When MgRh5 in P-62m, hexagonal (biaxial ε∥ = +2%, (0001) plane) is calculated with MACE-MPA-0 (machine-learned potential) (remark: without LO-TO splitting), the top zone-centre optical mode is 270 cm^-1.
When Ag2GeHgS2Se2 in Fmm2, orthorhombic is calculated with r2SCAN (remark: without LO-TO splitting), the top zone-centre optical mode is 348 cm^-1.
We ran r2SCAN on BiLuO8V2 in I-4, tetragonal (remark: without LO-TO splitting) and found that its top zone-centre optical mode is 833 cm^-1.
We ran PBEsol on Ba2Nb2O7 in C2/m, monoclinic (-3% axial strain in the [010] direction) (remark: without LO-TO splitting) and found that its top zone-centre optical mode is 879 cm^-1.
When L12 CoNi3 in Pm-3m, cubic (biaxial ε∥ = +2.4%, (001) plane) is calculated with LDA (remark: without LO-TO splitting), the top zone-centre optical mode is 295 cm^-1.
When Mn in R-3m, rhombohedral (biaxial ε∥ = -1%, (0001) plane) is calculated with PET-OMAD-S (machine-learned potential) (remark: without LO-TO splitting), the top zone-centre optical mode is 294 cm^-1.
When SiGe in R-3m (+1% biaxial strain in the (11-20) plane) is calculated with Tersoff (force field) (remark: without LO-TO splitting), the top zone-centre optical mode is 502 cm^-1. As measured, Si0.5Ge0.5 (diamond-type random alloy, Fd-3m) has a highest zone-centre phonon of 490 cm⁻¹ (film, 300 K, Raman scattering).
We ran SevenNet-0 (machine-learned potential) on LaPtSb in P63/mmc, hexagonal (remark: without LO-TO splitting) and found that its top zone-centre optical mode is 181 cm^-1.
When Al2TaC3 in P-3m1 (+2% biaxial strain in the (10-10) plane) is calculated with MACE-MPA-0 (machine-learned potential) (remark: without LO-TO splitting), the top zone-centre optical mode is 588 cm^-1.
When Bi2CaO6Zr in R3, rhombohedral is calculated with r2SCAN+D3(BJ) (remark: without LO-TO splitting), the top zone-centre optical mode is 652 cm^-1.
When LuRu3B in Pm-3m is calculated with r2SCAN (remark: without LO-TO splitting), the top zone-centre optical mode is 560 cm^-1.
When MgNZr3 in Pmmm, orthorhombic (-1.2% axial strain in the [100] direction) is calculated with PET-OMAD-S (machine-learned potential) (remark: without LO-TO splitting), the top zone-centre optical mode is 589 cm^-1.